## In4GaP2Sb3 (space group R3m), +2.4% biaxial strain in the (0001) plane, other dimensions held
vdW-DF-cx results
calculated band gap: 0.0 eV

## AgPt2Mg3 (space group P4/mmm)
hybrid DFT (HSE06) results
calculated band gap: 0.0 eV

## ordered AlAs0.25Sb0.75 (space group P3m1), +3% uniaxial strain parallel to [0001]
AM05 results
calculated band gap: 0.2 eV

## Al7NP3As3 (space group R3m)
optB86b-vdW results
calculated band gap: 0.3 eV

## CaRbCsH4 (space group I4mm), under +1.5% shear between [100] and [001]
hybrid DFT (HSE06) results
calculated band gap: 4.2 eV

## LiNaK2Te2 (space group P-4m2)
hybrid DFT (HSE06) results
calculated band gap: 3.1 eV

## Zn2MgSe3 (space group P31m), using the MgZn2S3 cell parameters
MN12-SX results
calculated band gap: 3.3 eV

## CuIn5 (space group P4/mmm), on the lattice of AuIn5
hybrid DFT (HSE06) results
calculated band gap: 0.0 eV

## HfSiO4 (space group P63mc), on the lattice of TiSiO4
hybrid DFT (HSE06) results
calculated band gap: 6.5 eV
expt.: unstrained HfSiO4 (amorphous): band gap = 6.0 eV

## 4H-GaSe, +1% uniaxial strain parallel to [11-20]
evGW0@r2SCAN results
calculated band gap: 1.8 eV
expt.: GaSe (P63mc): band gap = 2.3 eV (film, 3 layers, 77 K, scanning tunnelling spectroscopy)

## Cs2SeF2BrCl3 (space group Fmm2)
DSH results
calculated band gap: 4.5 eV

## Ga4NP2As (space group Pmm2)
hybrid DFT (HSE06) results
calculated band gap: 1.0 eV

## Al3GaAs2PSb (space group Cm)
r2SCAN+rVV10 results
calculated band gap: 0.9 eV

## Ni2B (space group I4/mcm), external pressure of 4.5 GPa
hybrid DFT (HSE06) results
calculated band gap: 0.0 eV
expt.: Ni2B (I4/mcm) at ambient pressure: band gap = 0 eV (metallic, no gap)

## PtIn2 (space group I4/mcm), on the lattice of RhIn2
vdW-DF-cx results
calculated band gap: 0.0 eV

## ZrSiO4 (space group Pnc2), using the TiSiO4 cell parameters
hybrid DFT (HSE06) results
calculated band gap: 5.9 eV
expt.: unstrained ZrSiO4 (amorphous): band gap = 6.0 eV

## GeSe2 (space group I-42d), +1.5% biaxial strain in the (110) plane
rVV10 results
remark: doubtful: it relaxed to a cell whose proportions differ from the given one's by over 8%
calculated band gap: 1.0 eV
expt.: unstrained GeSe2 (amorphous): optical gap = 2.25 eV

## NaAsS2 (space group R-3m)
optB88-vdW results
calculated band gap: 1.2 eV
expt.: NaAsS2 (P21/c): band gap = 2.23 eV

## AgCuNb (space group P6_3/mmc)
hybrid DFT (HSE06) results
calculated band gap: 0.0 eV

## Au3Pt2Ba (space group Cmmm)
WC results
calculated band gap: 0.0 eV

## Cu2InAuSn2 (space group P-4m2)
LAK results
calculated band gap: 0.0 eV

## TaLiO3 (space group P-1)
hybrid DFT (HSE06) results
calculated band gap: 5.9 eV
expt.: TaLiO3 (R3c): band gap = 4.7 eV

## AlB2P2As (space group I-4m2)
DFT (PBEsol) results
calculated band gap: 0.4 eV

## PdIrLa2 (space group Amm2)
HISS results
calculated band gap: 0.0 eV